Simulation summary

cubic Laves phase HfZn2 | PBE | formation energy: -0.22 eV/atom
monoclinic Ca4LaO(BO3)3 (LaCOB) (space group Cm, monoclinic) | rVV10 | formation energy: -3.17 eV/atom
Ag2Mo2O7 (space group P-1) | r2SCAN+rVV10 | formation energy: -1.62 eV/atom
beta-cadmium tellurite | rev-vdW-DF2 | formation energy: -1.21 eV/atom; vs experiment: CdTeO3 (phase not stated): formation enthalpy = -645.6 kJ/mol (crystalline)
RbAuCl4 (space group C2/c) | PBEsol | formation energy: -0.99 eV/atom; vs experiment: formation enthalpy = -1.06 eV/atom (isoperibol solution calorimetry)
hexagonal PtPb | rVV10 | formation energy: -0.21 eV/atom; vs experiment: formation enthalpy = -69 kJ/mol (give or take 0.034, by direct synthesis calorimetry)
cubic GaMo4S8 (space group F-43m, cubic) | HSEsol | formation energy: -0.95 eV/atom
orthorhombic GdPt (space group Pnma, orthorhombic) | optB88-vdW | formation energy: -1.31 eV/atom; vs experiment: formation enthalpy = -218.6 kJ/mol (powder, direct synthesis calorimetry)